First-principles data

Crystal; Space group; Case; Method; Remark; Calculated minimum direct energy gap [eV]; lab value
LaBiGa2O6; P-3m1; -; HSE06@PBE; -; 3.964; -
KBiF₄; R3̄m; -; GW (G0W0 from PBE); -; 7.298; -
Al₂AsSb; P3m1; -3% biaxial strain in the (0001) plane; B3PW91; -; 1.523; -
MoSeTe; P3̄m1; -2.4% biaxial strain in the (0001) plane; HSE06@PBE; -; 1.659; -
Li4BN2Cl; P4/mmm; -; GGA-PBEsol; -; 2.598; -
GeBiSb₃Te₇; P3m1; -; HSE06@PBE; doubtful: the step to a band edge, which was taken from another method's bands, may not hold here; 0.360; -
PbAl₂HfO₆; R32; -; GGA-PBE; -; 3.160; -
Ga2AlAs3; I-4m2; +1% uniaxial strain along [110]; HSE06@PBE; -; 1.261; -
KTaO₃; Amm2; -; GW (G0W0 from LDA); -; 4.372; KTaO3 (Pm-3m): smallest direct gap 4.35 eV (single crystal, spectroscopic ellipsometry)
SnS₂; I4̄2d; -; LDA; -; 1.446; SnS2 (CdI2 type, P-3m1): smallest direct gap 2.88 eV (single crystal, forbidden direct transitions, optical absorption)
Mo₄SSeTe₆; Pm; +1.5% uniaxial strain along [010]; HSE06@PBE; -; 1.293; -
rock-salt ZnO; -; +4.5% biaxial strain in the (001) plane, other dimensions held; GW (G0W0 from PBE); -; 1.992; unstrained ZnO (P63mc): band gap 3.2 eV (300 K)
Cs₂SnBr₂I₄; Imm2; +1.6% uniaxial strain along [001], other dimensions held; HSE06@PBE; -; 1.281; Cs2SnBr2I4 (alloy, Fm-3m): optical gap 1.4 eV (film, UV-vis-NIR absorption edge)
Bi₂TeSe; P3m1; -; GW (G0W0 from PBE); doubtful: the step to a band edge, which was taken from another method's bands, may not hold here; 0.425; -
GaN₅O₁₄; I4̄; -; LDA; -; 1.611; -
KCl; -; at 3 GPa; HSE06@PBE; -; 6.992; KCl (NaCl type, Fm-3m) at ambient pressure: band gap 8.5 eV
Th₂N₂Te; I4/mmm; -; HSE03; -; 2.207; -
K₃As; Fm3̄m; -; GGA-PBEsol; -; 0.707; -
ZnHgS₂; P4̄m2; on the lattice of CdHgS2; HSE06@PBE; -; 1.231; -
VCoSi; F4̄3m; +3% uniaxial strain along [001]; r²SCAN; -; 1.200; -
HfZrO₄; Pc; +2.4% uniaxial strain along [010]; GGA-PBE; -; 4.239; -
HgS; P6₃mc; at 12 GPa; HSEsol; -; 0.576; HgS (P3121) at ambient pressure: band gap 2.1 eV (red form)
Cd3Se2Te; P3m1; +2% biaxial strain in the (0001) plane; GLLB-SC; -; 0.755; -
Hf₂Zr₂S₃Se₅; P3m1; +3% biaxial strain in the (0001) plane; HSE06@PBE; -; 2.035; -